Calculated properties

Compound; Space group; System; Method; Remark; Result; expt.
CSe₂; P4₂/mnm; optimized under 4 GPa with P41212 as input; r2SCAN+rVV10; -; volume 23.4 A^3/atom; -
BaCaRuBO₆; F-43m; -; PBEsol+DMFT; not the ground state; "maximum long-time d-shell magnetic moment in the paramagnetic phase 2.205 μB; instantaneous d-shell moment (maximum over sites) 2.560 μB"; -
Sr₃Ca₃As₄P₂; P-62m; -; HSE06; -; computed bandgap 0.79 eV; -
RhTeBr; P3m1; -; LDA; -; B0 36 GPa; -
Ti2Mo2AgCu3; P4mm; -; PBEsol; -; formation energy 0.12 eV/atom; -
YSc2InN; P4/mmm; -; PBEsol; -; density of states N(E) averaged over approximately EF ± 0.2 eV 0.455 states/eV per atom; -
α-tetrathiafulvalene (C₆H₄S₄); P2₁/c; +1% biaxial strain parallel to (001); PET-OMAD-S+D3(BJ) (machine-learned potential); -; volume 12.4 A^3/atom; unstrained C6H4S4 (P21/c): volume = 14.38 Å³/atom (290 K, diffraction)
C₄H₄O₂; P-1; -; rVV10; -; wavenumber of the lowest-lying optical phonon at the Brillouin zone centre (negative if imaginary) 68.23 1/cm; -
Ti4GaC2S; P-6m2; -; MACE-MPA-0 (machine-learned potential); -; volume 13.1 A^3/atom; -
C₂H₆Cl₅SeTa; Cmc2₁; P = 2 GPa; r2SCAN+D3(BJ); doubtful; average electron effective mass 3.68 m_e; -
PbBiSbTe₄; P2₁/m; -; r2SCAN+rVV10; -; volume 34.2 A^3/atom; -
WTi2Si2C5; R3m; at 5 GPa; r2SCAN; -; relative volume change -2.334 %; -